According to PBEsol, Ga2AlP3 [I-4m2] (-0.5% uniaxial strain along [100]) has a V/N of 20 Å3/atom.
At the PBE+D3(BJ) level, ordered TiSe<sub>0.75</sub>Te<sub>1.25</sub> [Pm] shows a V/N of 24 Å3/atom.
According to PBEsol, Ga6AsSb5 [Cm] (+1% biaxial strain in the (001) plane) has a V/N of 28 Å3/atom.
According to MACE-MPA-0+D3(BJ) (machine-learned potential), cristobalite-like BPO<sub>4</sub> has a V/N of 11 Å3/atom. As measured, it has a volume of 10.38 Å³/atom (diffraction).
According to r2SCAN, ZrTi<sub>2</sub>N<sub>3</sub> [C2/m] (Immm configuration) has a V/N of 10 Å3/atom.
According to SevenNet-0 (machine-learned potential), ordered Sn<sub>0.5</sub>Si<sub>0.25</sub>Ge<sub>0.25</sub>O<sub>2</sub> [Cmmm] (at p = 2 GPa) has a V/N of 11 Å3/atom.
According to LDA, PtNiAl<sub>3</sub> [P3m1] (at p = 16 GPa) has a V/N of 13 Å3/atom.
According to r2SCAN, Sc5InAlN7 [Cm] has a V/N of 11 Å3/atom.
According to PBEsol, ε-CoSi (ε_[001] = -1%, uniaxial) has a V/N of 11 Å3/atom.
According to PBE, SiCO<sub>4</sub> [C222<sub>1</sub>] has a V/N of 11 Å3/atom.
According to vdW-DF-C09, cubic perovskite BaMoO3 [Pm-3m] (-1% biaxial strain in the (110) plane) has a V/N of 13 Å3/atom.
According to r2SCAN, CdZnTe2 [P-4m2] has a V/N of 32 Å3/atom.
At the r2SCAN level, SrPtBi [P-6m2] (at p = 2 GPa) shows a V/N of 27 Å3/atom.
According to PET-OMat-S (machine-learned potential), rock-salt PbTe [Fm-3m] (biaxially strained by +1% in the (001) plane) has a V/N of 36 Å3/atom. When unstrained PbTe (Fm-3m) is measured, the volume is 33.90 Å³/atom (diffraction).
At the PBE level, Nb<sub>2</sub>O<sub>5</sub> [Pmmn] shows a V/N of 14 Å3/atom. In experiments on Nb2O5 (C2/c), the volume is 11.91 Å³/atom (diffraction).
According to PET-OMat-S (machine-learned potential), GeSc2SeTe3 [Imm2] has a V/N of 28 Å3/atom.
At the PBEsol level, ZrPt6Si6 [P6/mmm] (at 10 GPa) shows a V/N of 15 Å3/atom.
At the PBE level, PbIn<sub>2</sub>ZrO<sub>6</sub> [R32] (at p = 4.5 GPa) shows a V/N of 13 Å3/atom.
At the PBE+D3(BJ) level, AlAs shows a V/N of 23 Å3/atom. In experiments on it, the volume is 22.67 Å³/atom (diffraction).
At the r2SCAN level, wurtzite GaAs [P6<sub>3</sub>mc] (ε_[1-100] = -2.4%, uniaxial) shows a V/N of 23 Å3/atom. Experimentally, unstrained GaAs (F-43m) has a volume of 22.59 Å³/atom (diffraction).
At the PBE level, TaSiC<sub>2</sub> [P3m1] shows a V/N of 12 Å3/atom.
At the PBEsol level, BiAlO<sub>3</sub> [R-3] (at p = 4.5 GPa) shows a V/N of 13 Å3/atom.
At the PBEsol level, ordered NaAuTe<sub>0.5</sub>Se<sub>0.5</sub> [P4mm] (at p = 0.5 GPa) shows a V/N of 22 Å3/atom.
At the LDA level, Ti<sub>2</sub>Nb<sub>2</sub>VN<sub>5</sub> [R3m] (biaxially strained by +1% in the (0001) plane) shows a V/N of 10 Å3/atom.